First-principles data

K4AuCuAs2 in C2/m | hybrid DFT (HSE06) | computed maximum bandgap in the neighbourhood of the Fermi energy 1.691 eV | computed ε(lowest unoccupied) − ε(highest occupied) 1.691 eV
orthorhombic Ca₃O₄Zn in Pmn2₁, no. 31, neutral V_O center (site 2 of 3), 32 atoms per supercell | DD-r²SCANH | computed maximum bandgap in the neighbourhood of the Fermi energy 3.312 eV | computed ε(lowest unoccupied) − ε(highest occupied) 3.312 eV
monoclinic La₂O₉SiTi₂ in C2/m, no. 12, vanadium dopant on a Ti site (site 1 of 2), 1-in-4 replacement | DFT-PBEsol (remark: doubtful) | computed maximum bandgap in the neighbourhood of the Fermi energy 1.735 eV
monoclinic HfN₄O₆Ti₅ in Cm, no. 8, Si_N center (site 1 of 4), 1-in-12 replacement | DFT (r2SCAN) | computed maximum bandgap in the neighbourhood of the Fermi energy 0.977 eV | computed ε(lowest unoccupied) − ε(highest occupied) 0.708 eV
S₆SnTiZr, neutral Sn_Ti center in a sheet, 36 atoms per supercell | hybrid DFT (HSE06) | computed maximum bandgap in the neighbourhood of the Fermi energy 1.525 eV | computed ε(lowest unoccupied) − ε(highest occupied) 1.525 eV
tetragonal MnNa₂Se₄Si in P4̄, no. 81 | r²SCAN+rVV10 | computed maximum bandgap in the neighbourhood of the Fermi energy 2.171 eV | computed ε(lowest unoccupied) − ε(highest occupied) 2.171 eV
hexagonal CuSe₇SiY₃ in P6₃, no. 173, neutral V_Y center, 24 atoms per supercell | hybrid DFT (HSE06) (remark: doubtful: the moment doesn't fit the electron count, so bands are partly filled on this k-mesh) | computed maximum bandgap in the neighbourhood of the Fermi energy 1.953 eV | computed ε(lowest unoccupied) − ε(highest occupied) 0.000 eV | total spin moment per cell 1.167 μB | maximum spin magnetic moment on a single atom 0.376 μB
tetragonal MoO₁₀TiV₂ in P4, no. 75 | hybrid DFT (HSE06) | computed maximum bandgap in the neighbourhood of the Fermi energy 2.599 eV | computed ε(lowest unoccupied) − ε(highest occupied) 2.599 eV
orthorhombic CdPb₃SeTe₃ in Amm2, no. 38 | GAM | computed maximum bandgap in the neighbourhood of the Fermi energy 0.425 eV | computed ε(lowest unoccupied) − ε(highest occupied) 0.425 eV
trigonal Bi₂CsK₂Rb₃ in P3m1, no. 156 | hybrid DFT (HSE06) | computed maximum bandgap in the neighbourhood of the Fermi energy 0.409 eV | computed ε(lowest unoccupied) − ε(highest occupied) 0.409 eV
rhombohedral GdKS₂ in R3̄m, no. 166 | hybrid DFT (HSE06) | computed maximum bandgap in the neighbourhood of the Fermi energy 2.907 eV | computed ε(lowest unoccupied) − ε(highest occupied) 2.907 eV | maximum spin magnetic moment on a single atom 7.014 μB [measured: GdKS2 (R-3m): optical gap 3.76 eV (at room temperature, from photoluminescence excitation spectra, on an Eu-doped single crystal)]
tetragonal AsGa₂In₃P₄ in I4̄m2, no. 119, Zn_In center (next to 2 As and 2 P), 1-in-9 replacement | hybrid DFT (HSE06) | computed maximum bandgap in the neighbourhood of the Fermi energy 1.336 eV | computed ε(lowest unoccupied) − ε(highest occupied) 0.000 eV